Computed values

crystal & symmetry & case & functional & remark & result & experimental value \\
\hline
tetragonal Bi2 Ca1 Mn1 & P4/nmm & (100) in-plane biaxial strain of +3.6%, no out-of-plane cell relaxation & LDA & - & density of states within about 0.2 eV of the Fermi level 0.292 states/eV per atom; largest spin moment on one atom 4.231 μB & Bi2 Ca1 Mn1 (P4/nmm): ordered moment = 3.73 μB (for Mn, at 10 K, by neutron diffraction, on a powder) \\
hexagonal ordered NaMg$_{0.5}$Hg$_{0.5}$ & P6$_{3}$/mmc & - & RPBE & without LO-TO splitting & top optical phonon 175 cm⁻¹ & - \\
rhombohedral ordered InP$_{0.5}$Sb$_{0.5}$ & R3m & - & PET-OMat-S (machine-learned potential) & - & volume 31.4 Å³ per atom & - \\
Sn3C2Ge & I-4m2 & +2% uniaxial strain along [110] & PBEsol & - & mean transverse strain -0.643 % & - \\
monoclinic Al3 Ga1 Mg2 O8 & Cm & uniaxially strained by +0.75% along [010] & PBEsol & - & lattice constant a 16.86 Å; lattice constant b 3.136 Å; lattice constant c 5.370 Å; density 3.851 g/cm³; mean distance to the nearest neighbour 1.905 Å; shortest distance from Al to its first shell of neighbours 1.760 Å & - \\
ordered GaSe$_{0.5}$S$_{0.5}$ & - & sheet & rSCAN & doubtful & electron affinity 3.81 eV & - \\
MoW3S8 & Imm2 & -0.8% biaxial strain in the (001) plane & GFN1-xTB (tight binding) & - & mean electron mass 0.86 electron masses & - \\
hexagonal Ba1 O3 Re1 & P6$_{3}$mc & -1% equibiaxial strain in (0001) & PBE & - & computed band gap 0.00 eV & - \\
rhombohedral S4 Se3 Zn7 & R3m & - & r2SCAN & - & lattice constant a 3.894 Å; lattice constant c 66.78 Å; density 4.675 g/cm³; mean distance to the nearest neighbour 2.362 Å; shortest distance from S to its first shell of neighbours 2.328 Å; longest distance from S to its first shell of neighbours 2.364 Å & - \\
CuAu-ordered GaP$_{0.5}$As$_{0.5}$ & - & -0.5% equibiaxial strain in (001) & PBE & without LO-TO splitting & top optical phonon 334 cm⁻¹ & - \\
trigonal Re1 S6 Se2 V3 & P3m1 & - & PBE+D3(BJ) & - & net moment 0.14 μB per atom & - \\
Ba2NCl & R-3m & - & PET-OMAD-S (machine-learned potential) & - & volume 27.0 Å³ per atom & - \\
tetragonal ordered BaSe$_{0.5}$S$_{0.5}$ & P4/mmm & - & r2SCAN & - & volume 35.4 Å³ per atom & - \\
YCr5Fe7 & Imm2 & +2% biaxial strain in the (001) plane, other dimensions held & rSCAN & doubtful & net moment 0.75 μB per atom & - \\
AsF5 & I4/m & +1.6% biaxial strain in the (001) plane & LDA & - & energy relative to the unstrained cell 0.530 meV/atom; mean in-plane stress, positive in tension 0.421 GPa & - \\
I2 Mn1 & - & sheet, uniaxially strained by -2% along a shortest lattice vector & PBEsol & doubtful & mean electron mass 0.86 electron masses & - \\